1. Hf$_3$CdN$_4$ (Pm$\bar{3}$m, no. 221): LDA D(E) averaged from about 0.2 eV below to about 0.2 eV above E$_F$ 0.156 states/eV per atom
2. ordered Cd$_{0.75}$Hg$_{0.25}$Te (R3m, no. 160), at 2 GPa: LDA lowest optical phonon frequency at Γ (imaginary shown as negative) 18.12 1/cm
3. AuCs$_2$Br (Cmcm, no. 63): PBEsol E$_{form}$ -1.05 eV/atom
4. TiP-type zirconium monoarsenide: PBEsol e-ph resistivity at 300 K (I ∥ ab) 27.64 uOhm cm, phonon-limited resistivity along the c axis at 300 K 40.42 uOhm cm, electron-phonon mass enhancement parameter λ 0.216, electron mean free path (EMFP) at 300 K 9.712 nm; vs observed: resistivity = 393 μΩ cm (powder, 300 K, four-lead)
5. Bi$_2$SrO$_4$ (C2/m, no. 12): r2SCAN+D3(BJ) cell volume per atom 17.9 Å³ per atom
6. AlCuPtIr (F$\bar{4}$3m, no. 216): PBEsol D(E) averaged from about 0.2 eV below to about 0.2 eV above E$_F$ 0.363 states/eV per atom, average v$_F$ 6.061 10⁵ m/s, Voigt–Reuss–Hill shear modulus 82.78 GPa, polycrystalline Young's modulus (Hill) 222.4 GPa, C11 291.7 GPa, C12 209.7 GPa
7. W$_3$Ti (P4/mmm, no. 123): HSE06 lowest optical phonon frequency at Γ (imaginary shown as negative) 146.2 1/cm
8. FePtCoNi5 (P4/mmm): PBEsol bulk modulus B 230 GPa
9. ordered SrSiAs$_{1.5}$P$_{0.5}$ (C2, no. 5): HSE06 calculated energy band gap 1.59 eV
10. YGe3 (Pm-3m): PBEsol unscreened plasma energy averaged over polarisation directions 8.433 eV, directionally averaged resistivity–mean free path product 7.437 10⁻¹⁶ Ω m², Voigt-Reuss-Hill Poisson ratio ν$_{VRH}$ 0.321, isotropic aggregate V$_P$ 4.357 km/s, transverse elastic wave velocity in the polycrystal 2.237 km/s, Debye temperature from elastic constants 278.1 K
11. InNaLi$_2$Cl$_6$ (R3, no. 146): PBEsol (remark: doubtful) hole effective mass (harmonic mean over directions) 2.437 m₀
12. Rh$_2$Mn$_2$YLaP$_4$ (C222, no. 21): MACE-MPA-0 (machine-learned potential) lowest optical phonon frequency at Γ (imaginary shown as negative) 69.45 1/cm